First-principles data

We ran mBJ on alpha-Sr3P2O8 (+0.8% equibiaxial strain in (0001)) and found that its average electron effective mass is 2.16 m₀.
When RbAgO (I4/mmm, no. 139) is calculated with DFT-PBEsol, the average electron effective mass is 0.50 m₀.
When Ga3AlN4 (Pm, no. 6) is calculated with DFT-PBEsol, the average electron effective mass is 0.21 m₀.
We ran DFT-r2SCAN on MgPb2Zn3Se6 (P31m, no. 157) (remark: doubtful) and found that its average electron effective mass is 0.29 m₀.
We ran PBE+rVV10L on aluminum orthoniobate (Pmn21, no. 31) and found that its average electron effective mass is 1.26 m₀.
When cubic strontium titanium oxide (P = 6 GPa) is calculated with PW91, the average electron effective mass is 0.53 m₀. Experimentally, SrTiO3 (Pm-3m) has an electron mass of 1.8 mₑ (roughly, a density-of-states mass, at light doping, below 9 K, from the electronic specific heat, on Nb-doped single crystals).
When Y2Sc5AlN8 (C222) is calculated with DFT-r2SCAN, the average electron effective mass is 0.26 m₀.
We ran DFT (LDA) on SrSnO2 (P4mm, no. 99) and found that its average electron effective mass is 0.41 m₀.
We ran DFT-r2SCAN on GeSi2O6 (C2, no. 5) (+1% biaxial strain in (001), no Poisson relaxation) and found that its average electron effective mass is 0.52 m₀.
We ran DFT-PBEsol on HfSnO4 (P4/mmm, no. 123) (cell parameters taken from HfTiO4) and found that its average electron effective mass is 0.45 m₀.
We ran r2SCAN+rVV10 on SnHfS4 (P-3m1, no. 164) and found that its average electron effective mass is 0.46 m₀.
We ran DFT (LDA) on KO3Br (R3m, no. 160) (+3% shear deformation between [0001] and [11-20]) and found that its average electron effective mass is 0.52 m₀.